Crystal  Space group  Case  Functional  Result  measured
type-II clathrate Na3Si17  -  -  DFT (r2SCAN)  volume 19.9 Å3/atom  -
FeB-type NiY  -  -  DFT-PBE  volume 20.4 Å3/atom  volume 20.34 Å³/atom (diffraction)
Na2Be4B4O11  P1  -  revTPSS  volume 9.8 Å3/atom  -
rock-salt KBr  Fm-3m  on the r2SCAN+rVV10 structure  G₀W₀@r2SCAN  calculated E_gap 7.62 eV  band gap 7.4 eV
bismuth oxyiodate  Pca2_1  -  BLYP  formation energy -0.67 eV atom⁻¹  -
C15 V2Hf  -  -  MS2  formation energy 0.05 eV atom⁻¹  -
Ag2KPS4  I-42m  at the r2SCAN geometry  hybrid DFT (HSE06)  calculated minimum direct band gap 2.81 eV  -
alpha-gallium nitride  -  -  r2SCAN+D4  formation energy -0.72 eV atom⁻¹  formation enthalpy -160 kJ/mol
tolbachite (CuCl2)  C2/m  -  DFT (r2SCAN)  lattice parameter a 6.964 angstrom; b-axis length 3.293 angstrom; c lattice constant 6.842 angstrom; angle between the a and c axes 119.36 degrees  a = 6.904, b = 3.3, c = 6.824 Å (298 K, powder X-ray diffraction, on the paper's own axes)
Pb4B2O10S  P2_1/c  at the r2SCAN geometry  r2SCAN0  calculated E_gap 5.20 eV  band gap 4.03 eV (monoclinic)
rock-salt lanthanum phosphide  -  -  vdW-DF3-opt2  volume 27.2 Å3/atom  volume 27.18 Å³/atom (diffraction)
MgAl2O4 spinel  Fd-3m  -  r2SCAN+rVV10  single-crystal elastic constant C33 285 GPa; single-crystal elastic constant C44 154 GPa; single-crystal elastic constant C66 154 GPa  C44 154.68 GPa (spinel, single crystal, 298 K, adiabatic, synthetic crystal, ultrasonic pulse-superposition)
titanium silicon carbide  P6_3/mmc  -  BLYP  formation energy -0.76 eV atom⁻¹  -
Magnéli phase V5O9  P-1  -  RPBE  formation energy -2.18 eV atom⁻¹  formation enthalpy -3393 kJ/mol (powder, 298.15 K, combustion calorimetry)
L21 GaMnRu2  -  -  optB88-vdW  formation energy -0.22 eV atom⁻¹  -
yttrium manganite  P6_3cm  -  BLYP  lattice parameter a 6.217 angstrom; c lattice constant 11.594 angstrom  a = 6.125, c = 11.41 Å (hexagonal)